Calculations on a (20-3)-oriented surface of monoclinic C2 K1 Te2 Th2 [C2/m, No. 12] with r2SCAN+rVV10 yield a WF of 2.89 eV.
With HSE06, we obtain for orthorhombic Nb1 O5 V1 [Pnma, No. 62] a computed smallest direct gap of 3.31 eV.
Calculations on the (0001) surface of Tl2SrXeS2 [P-3m1] with band alignment in G0W0 (on r2SCAN's bands) yield a G0W0 ionization potential of the most stable surface of 4.96 eV and a G0W0 electron affinity of 1.94 eV.
Calculations on Tl2WSe4 [C222] with HSE06 yield a computed band-gap energy of 1.31 eV.
Calculations on cubic Pd3 Sr1 [Pm-3m, No. 221] with PBE yield a mean atomic volume of 19.1 Å^3/atom.
Calculations on the GaSb structure with HSE with spin-orbit coupling, exact exchange interpolated by composition yield a valley offset ΔE from Γ to the lower of X and L of 0.167 eV.
Calculations on Li2SnS3 [Imm2] with HSE06 yield a computed band-gap energy of 2.63 eV. In experiments on Li2SnS3 (C2/c), the band gap is 2.38 eV.
With PBE, we obtain for tetragonal Ag2 Al2 Ba1 [I4/mmm, No. 139] a mean atomic volume of 24.3 Å^3/atom.